DFT results

* scandium tantalum vanadium boride ScTaVB6 in P6mm: r²SCAN elastic shear modulus 242 GPa, elastic modulus 555 GPa
* LaS4SiTl in P21/m: r2SCAN+rVV10 elastic shear modulus 12 GPa, elastic modulus 32 GPa
* Cs-Na-Au-Bi compound CsNa2Au3Bi2 in P-3m1: r2SCAN+rVV10 elastic shear modulus 13 GPa, elastic modulus 34 GPa
* Ta-V-Be compound TaVBe in Imma: r²SCAN elastic shear modulus 98 GPa, elastic modulus 250 GPa
* gold aluminum oxide AuAlO2 in I41/a: r2SCAN+rVV10 elastic shear modulus 29 GPa, elastic modulus 75 GPa
* europium ytterbium beryllium silicide EuYbBe2Si2 in P-3m1: r²SCAN elastic shear modulus 67.2 GPa, elastic modulus 153 GPa
* As2BaSi2 in P42mc: r2SCAN+rVV10 elastic shear modulus 39 GPa, elastic modulus 95 GPa
* orthorhombic CMo2: r²SCAN elastic shear modulus 156.9 GPa, elastic modulus 402 GPa; vs expt.: shear modulus 139 GPa (ultrasonic pulse-echo), Young's modulus 351 GPa (ultrasonic pulse-echo)
* Rb-Na-Au-Bi compound Rb2NaAu3Bi2 in P21/m: r2SCAN+rVV10 elastic shear modulus 9.2 GPa, elastic modulus 24.2 GPa
* NOTi2 in P4/mmm: PBE elastic shear modulus 132 GPa, elastic modulus 336 GPa
* ζ-Ta4C3 in R-3m: r²SCAN elastic shear modulus 189.1 GPa, elastic modulus 470 GPa
* rhenium iron cobalt boride Re2FeCoB2 in Pmc21, no spin: r²SCAN elastic shear modulus 179 GPa, elastic modulus 464 GPa